{"formula": "cassiterite (tin dioxide)", "xc": "r2SCAN", "remark": "without LO-TO splitting", "maximum zone-center phonon frequency (no LO-TO splitting) [cm⁻¹]": 764, "experiment": "highest zone-centre phonon 781 cm⁻¹ (Raman)"}
{"formula": "Mn3B4", "sg": "Immm, no. 71", "xc": "PBEsol", "computed E_gap [eV]": 0.00, "experiment": "band gap 0 eV (metallic, no gap)"}
{"formula": "copper aluminum ditelluride", "sg": "I-42d, no. 122", "case": "biaxial ε∥ = +1.5%, (100) plane", "xc": "r2SCAN", "lowest q = 0 optical phonon frequency ν_opt (minus sign if imaginary) [cm⁻¹]": 61.97}
{"formula": "lithium oxide", "sg": "P42/mnm, no. 136", "case": "(001) in-plane biaxial strain of +3%, no out-of-plane cell relaxation", "xc": "PBEsol", "average nearest-neighbor distance [Å]": 1.932, "minimum first-shell distance around O [Å]": 1.932, "distance from O to its farthest first-shell neighbor [Å]": 1.947}